First-principles data

Q: What does PET-OMat-S (machine-learned potential) give for Ac3Ge (P63/mmc)?
A: The Voigt–Reuss–Hill shear modulus is 7.35 GPa, the VRH Young's modulus is 20.66 GPa, the elastic stiffness constant C11 is 43.42 GPa, the elastic stiffness constant C12 is 39.00 GPa, the elastic stiffness constant C13 is 26.59 GPa and the elastic stiffness constant C33 is 57.09 GPa.

Task: estimate the rigid-ion Morse (force field) result for rutile-type SiO2.
Answer: Voigt–Reuss–Hill shear modulus 144.5 GPa, VRH Young's modulus 373.1 GPa, elastic stiffness constant C11 458.1 GPa, elastic stiffness constant C12 127.2 GPa, elastic stiffness constant C13 247.7 GPa and elastic stiffness constant C33 601.7 GPa
In experiments on it, the shear modulus is 220 GPa (ultrasonic sound velocities), the Young's modulus is 536.2 GPa (single crystal, Hill average of measured single-crystal constants), the C11 is 455 GPa (single crystal, Brillouin scattering), the C12 is 211 GPa (stishovite (rutile structure), 298 K), the C13 is 203 GPa (stishovite (rutile structure), 298 K) and the C33 is 776 GPa (stishovite (rutile structure), 298 K).

Task: estimate the PET-OMAD-S (machine-learned potential) result for InGa2Sb2As (I-4m2, #119).
Answer: Voigt–Reuss–Hill shear modulus 22.68 GPa, VRH Young's modulus 59.00 GPa, elastic stiffness constant C11 84.56 GPa, elastic stiffness constant C12 23.40 GPa, elastic stiffness constant C13 39.24 GPa and elastic stiffness constant C33 71.00 GPa

Task: estimate the PET-MAD-S 1.6+D3(BJ) (machine-learned potential) result for Ba3Y2S6 (I4/mmm) (remark: doubtful: the cell is unstable against strain in DFT).
Answer: Voigt–Reuss–Hill shear modulus 19.43 GPa, VRH Young's modulus 51.33 GPa, elastic stiffness constant C11 80.82 GPa, elastic stiffness constant C12 41.85 GPa, elastic stiffness constant C13 25.96 GPa and elastic stiffness constant C33 81.99 GPa

Task: estimate the DFT (LDA) result for lonsdaleite (C).
Answer: Voigt–Reuss–Hill shear modulus 555.1 GPa, VRH Young's modulus 1190 GPa, elastic stiffness constant C11 1261 GPa, elastic stiffness constant C12 106.0 GPa and elastic stiffness constant C13 14.28 GPa
Experimentally, C (diamond, Fd-3m) has a shear modulus of 530.6 GPa (300 K) and a Young's modulus of 1200 GPa (natural diamond).

Task: estimate the PET-OMat-S (machine-learned potential) result for Ta3V8W (R3m, #160).
Answer: Voigt–Reuss–Hill shear modulus 58.13 GPa, VRH Young's modulus 158.9 GPa, elastic stiffness constant C11 274.9 GPa, elastic stiffness constant C12 158.9 GPa, elastic stiffness constant C13 161.8 GPa and elastic stiffness constant C33 276.4 GPa

Task: estimate the PET-OMAD-S+D3(BJ) (machine-learned potential) result for InBNP (P3m1, #156) (pressure: 5 GPa).
Answer: Voigt–Reuss–Hill shear modulus 61.95 GPa, VRH Young's modulus 165.0 GPa, elastic stiffness constant C11 264.8 GPa, elastic stiffness constant C12 100.2 GPa, elastic stiffness constant C13 90.57 GPa and elastic stiffness constant C33 393.6 GPa

Q: What does DFT (PBEsol) give for cubic PbTiO3 (Pm-3m)?
A: The Voigt–Reuss–Hill shear modulus is 98.77 GPa, the VRH Young's modulus is 252.6 GPa, the elastic stiffness constant C11 is 318.1 GPa, the elastic stiffness constant C12 is 125.9 GPa and the elastic stiffness constant C44 is 100.6 GPa.
When it is measured, the C11 is 234 GPa (cubic paraelectric, 783 K) and the C44 is 62 GPa (cubic paraelectric, 783 K). When PbTiO3 (P4mm) is measured, the Young's modulus is 81 GPa (298 K).

Q: What does DFT (LDA) give for SnCdSeTe (P4mm, #99)?
A: The Voigt–Reuss–Hill shear modulus is 18.44 GPa, the VRH Young's modulus is 49.35 GPa, the VRH Poisson's ratio is 0.338, the longitudinal wave velocity of the polycrystalline aggregate is 3.305 km/s, the transverse elastic wave velocity in the polycrystal is 1.635 km/s and the Debye temperature derived from elastic moduli is 183.7 K.

Q: What does DFT (PBE) give for PbSnSTe (P4/mmm, #123)?
A: The Voigt–Reuss–Hill shear modulus is 26.43 GPa, the VRH Young's modulus is 66.01 GPa, the elastic stiffness constant C11 is 77.21 GPa, the elastic stiffness constant C12 is 43.72 GPa, the elastic stiffness constant C13 is 8.75 GPa and the elastic stiffness constant C33 is 117.6 GPa.

Task: estimate the DFT (r2SCAN) result for rock-salt ScN (Fm-3m, #225).
Answer: Voigt–Reuss–Hill shear modulus 168.4 GPa, VRH Young's modulus 399.9 GPa, elastic stiffness constant C11 419.0 GPa, elastic stiffness constant C12 110.1 GPa and elastic stiffness constant C44 178.5 GPa

Task: estimate the DFT (PBE) result for BaSrNI (R3m, #160).
Answer: Voigt–Reuss–Hill shear modulus 19.69 GPa, VRH Young's modulus 50.29 GPa, elastic stiffness constant C11 65.08 GPa, elastic stiffness constant C12 28.72 GPa and elastic stiffness constant C13 19.48 GPa

Q: What does MACE-MPA-0 (machine-learned potential) give for Ta5CrC6 (Cmmm, #65)?
A: The Voigt–Reuss–Hill shear modulus is 195.7 GPa and the VRH Young's modulus is 495.2 GPa.

Task: estimate the SevenNet-l3i5 (machine-learned potential) result for ordered CoIrGe0.5Si1.5 (Pm, #6).
Answer: Voigt–Reuss–Hill shear modulus 58.66 GPa and VRH Young's modulus 157.4 GPa

Task: estimate the GFN1-xTB (tight binding) result for hcp Ag (starting from hexagonal close packing).
Answer: Voigt–Reuss–Hill shear modulus 25.67 GPa, VRH Young's modulus 71.58 GPa, ΔE vs. FCC 6.47 meV per atom, VRH Poisson's ratio 0.394, longitudinal wave velocity of the polycrystalline aggregate 3.941 km/s and transverse elastic wave velocity in the polycrystal 1.647 km/s
As measured, Ag (Fm-3m) has a shear modulus of 29 GPa (polycrystal, cast block, average over directions, torsion), a Poisson's ratio of 0.367 (isotropic), a longitudinal speed of sound of 3704 m/s (isotropic, derived from tabulated elastic moduli) and a transverse speed of sound of 1.6 km/s (isotropic). As measured, Ag (fcc, Fm-3m) has a Young's modulus of 76 GPa (annealed).

Task: estimate the SevenNet-0 (machine-learned potential) result for ordered Hf0.5Zr0.5ReSi (P-62m, #189).
Answer: Voigt–Reuss–Hill shear modulus 51.16 GPa, VRH Young's modulus 141.3 GPa and energy relative to the ordered Amm2 structure 0.145 meV per atom